Computed values

formula, space group, case, theory, result, lab value
orthorhombic perovskite KNbO3, -, -, DFT (PBEsol), unit-cell parameter a 3.963 Å; b-axis lattice constant 5.681 Å; c-axis lattice parameter 5.698 Å; theoretical density 4.660 g cm⁻³; mean nearest-neighbour (NN) spacing 2.078 Å, "a = 3.971, b = 5.693, c = 5.713 Å (orthorhombic perovskite, ceramic, 300 K, Amm2 setting, X-ray diffraction, on the paper's own axes), density 4.621 g/cm³ (orthorhombic, single crystal)"
orthorhombic GeS, "Pnma, no. 62", uniaxially strained by +1% along [001], rev-vdW-DF2, unit-cell parameter a 10.56 Å; b-axis lattice constant 3.670 Å; c-axis lattice parameter 4.319 Å; theoretical density 4.155 g cm⁻³; mean nearest-neighbour (NN) spacing 2.463 Å; minimum first-shell coordination distance d_min of Ge 2.463 Å, "GeS (Pnma): a = 10.481, b = 3.646, c = 4.299 Å (diffraction, on the paper's own axes); unstrained GeS (Pnma): density 4.24 g/cm³ (single crystal, 298 K)"
GeVCSn, R3m, -, rev-vdW-DF2, unit-cell parameter a 3.142 Å; c-axis lattice parameter 25.13 Å; theoretical density 5.897 g cm⁻³; mean nearest-neighbour (NN) spacing 2.190 Å; minimum first-shell coordination distance d_min of Sn 2.367 Å; maximum first-shell Sn–neighbour separation r_max 2.367 Å, -
Dy2MnRu, P3c1, -, DFT (PBE), unit-cell parameter a 7.530 Å; c-axis lattice parameter 10.80 Å, -